DFT results

InGaN2 [P3m1]
functional: SevenNet-0+D3(BJ) (machine-learned potential)
cell volume per atom: 14 Å^3/atom

MgSiO3 (magnesium metasilicate) [Cm], (100) biaxial strain, ε = +0.75%
functional: rigid-ion Morse (force field)
cell volume per atom: 10 Å^3/atom
measured: unstrained MgSiO3 (Pbca): volume 10.42 Å³/atom (diffraction)

Ti3HfO8 [Cm]
functional: SevenNet-l3i5+D3(BJ) (machine-learned potential)
cell volume per atom: 13 Å^3/atom

SnSi2O6 [C2], (001) biaxial strain, ε = -0.75%
functional: CHGNet 0.3.0 (machine-learned potential)
cell volume per atom: 16 Å^3/atom

Zn5S4Se [R3m]
functional: MACE-MPA-0 (machine-learned potential)
cell volume per atom: 21 Å^3/atom

CuAgO2 [C2/m], (001) biaxial strain, ε = -1%
functional: PET-OMAD-S (machine-learned potential)
cell volume per atom: 12 Å^3/atom
measured: unstrained CuAgO2 (R-3m): volume 12.39 Å³/atom (diffraction)

In7ScN8 [C2/m]
functional: GGA-PBE
cell volume per atom: 13 Å^3/atom

rhombohedral BTO [R3m], uniaxial strain ε = -1.5% along [0001]
functional: PW91
cell volume per atom: 13 Å^3/atom
measured: unstrained BaTiO3 (R3m): volume 12.83 Å³/atom (diffraction)